Calculated properties

[r2SCAN+rVV10] half-Heusler FeNbSb: calculated band gap = 0.75 eV [expt.: band gap 0.41 eV (room-temperature FTIR reflectance)]
[HSE] ordered Zr₀.₅Ti₀.₅O₂ [I4̄m2], (001) biaxial strain, ε = -3%: calculated band gap = 4.03 eV [expt.: unstrained Zr0.5Ti0.5O2 (alloy, Pbcn): band gap 3.65 eV (diffuse reflectance at room temperature)]
[PBE0] AlInPAs [Pmm2], (001) biaxial strain, ε = +1.2%: calculated band gap = 2.22 eV
[LAK] ReAuO₄ [I4₁/a]: calculated band gap = 1.18 eV
[WC] ordered Ga₀.₅Al₀.₅N [P3m1], (0001) biaxial strain, ε = -2%: calculated band gap = 2.57 eV
[HSE] zinc-blende AlAs [F-43m]: calculated band gap = 2.28 eV [expt.: band gap 2.1 eV (zinc blende, photoresponse of surface barrier contact)]
[HSE06@PBE] AgCs₅Te₃ [P6̄2m]: calculated band gap = 1.75 eV
[AM05] delafossite CuYO₂ [R3̄m], 1.5 GPa: calculated band gap = 2.74 eV [expt.: CuYO2 (phase not stated) at ambient pressure: optical gap 3.5 eV]